| Crystal | Space group | System | measured | Theory | Remark | Result |
|---|---|---|---|---|---|---|
| Cu3Sn (1 1 1) | Pm-3m, no. 221 | film 11.0 angstroms in thickness | bulk Cu3Sn (Cmcm): band gap = 0 eV (metallic, no gap) | DFT-HSE06 | - | theoretical energy gap 0.00 eV |
| AlTe2Zr6 | P31m, no. 157 | neutral Te_i, 27-atom cell, chemical potentials of the pure elements | - | DFT-PBEsol | - | formation energy 2.85 eV |
| Cd2O6SiSn | R3, no. 146 | - | - | DFT-HSE06 | - | length of lattice vector a 5.201 angstrom; c 14.86 angstrom |
| SiN2 | Pa-3 | Cl substituting for N, 1 in 16 | - | GW (G₀W₀@HSE06) | - | theoretical widest gap in the density of states around EF 4.567 eV; theoretical E_LUMO − E_HOMO 4.567 eV |
| Ga2Sr5 (0 0 1) | C2/c, no. 15 | film 4.0 angstroms in thickness | - | r2SCAN+SOC | - | vacuum work function 2.52 eV |
| Al4AsP2Sb | P3m1, no. 156 | - | - | DFT-HSE06 | - | theoretical lowest direct band-gap energy E_dir 1.130 eV |
| GaMgNi2 (1 1 0) | P4/mmm, no. 123 | film 8.3 angstroms in thickness | - | DFT-r2SCAN | doubtful | average DOS within approximately ±0.2 eV of the Fermi level 0.462 states/eV per atom |
| CaGe2O5 | P-1, no. 2 | - | - | GW (G₀W₀@HSE06) | - | theoretical widest gap in the density of states around EF 5.773 eV; theoretical E_LUMO − E_HOMO 5.773 eV |
| Al3Co3Li3Nb2V | Cc, no. 9 | - | - | DFT-r2SCAN | - | mass density 5.514 g/cm3; mean NN distance 2.455 angstrom; length of lattice vector a 7.284 angstrom; lattice constant b 12.51 angstrom; c 7.253 angstrom; ∠(a, c) of the conventional cell 110.0 deg |
| ScPdAuZn | F-43m | neutral Sc-on-Pd antisite, 32-atom cell | - | r2SCAN+SOC | - | average DOS within approximately ±0.4 eV of the Fermi level 0.532 states/eV per atom |
| Ag2CaS2 (11-20) | P-3m1, no. 164 | film 10.3 angstroms in thickness | - | DFT-PBEsol | - | electron affinity (EA) 3.78 eV |
| CsRbTlSb | Imm2 | (010) surface, 12.4 Å film | - | r2SCAN+SOC | - | electron affinity (EA) 1.46 eV |
| AsPt10SbSc2 | I4/mmm, no. 139 | - | - | DFT-r2SCAN | - | theoretical energy gap 0.00 eV |
| AuMg2Pt5 | Pbam, no. 55 | neutral Va_Mg, 32 atoms/cell | - | DFT-HSE06 | - | average DOS within approximately ±0.4 eV of the Fermi level 0.625 states/eV per atom |
| SZr | P4/nmm, no. 129 | Hf_Zr, 1 in every 16 substituted | - | DFT-HSE06 | - | average DOS within approximately ±0.4 eV of the Fermi level 0.484 states/eV per atom |
| NbO10VW2 | P4mm, no. 99 | neutral vanadium-on-W antisite defect, 28 atoms/cell | - | DFT-HSE06 | doubtful | theoretical widest gap in the density of states around EF 1.602 eV; theoretical E_LUMO − E_HOMO 0.625 eV; total spin magnetic moment of the cell 1 μ_B; largest atomic spin magnetic moment 0.971 μ_B |
| BaO3V | R-3m, no. 166 | - | - | DFT-r2SCAN | - | volume per atom 12.2 Å³/atom |
| AgBa4Mg3 (1 1 0) | P4/mmm, no. 123 | film 14.8 angstroms in thickness | - | HISS | - | vacuum work function 2.51 eV |
| BaMnRuP2 | I-4m2 | (100) surface, 7.8 Å film | - | DFT-PBEsol | - | vacuum work function 3.88 eV |
| O3SiSr | Pm-3m, no. 221 | Y_Sr, 1 in every 8 substituted | - | AK13 | - | theoretical widest gap in the density of states around EF 3.596 eV; theoretical E_LUMO − E_HOMO 0.000 eV |
| ScAsTe | P4/nmm | Si substituting for As, 1 in 8 | - | M06-SX | - | average DOS within approximately ±0.4 eV of the Fermi level 0.201 states/eV per atom |
| CaCd2Cs2O4 | C2/m, no. 12 | Se_O (6-fold site), 1 in every 12 substituted | - | AM05 | doubtful: it includes the strain energy of another functional's geometry | ΔE_sub 1.65 eV |
| NaFeP | P4/nmm | - | - | DFT-r2SCAN | - | volume per atom 15.8 Å³/atom |
| Na2TiGeO5 | P4/nmm | neutral O vacancy (1-fold site), 36-atom cell | - | DFT-HSE06 | - | theoretical widest gap in the density of states around EF 3.177 eV; theoretical E_LUMO − E_HOMO 2.032 eV |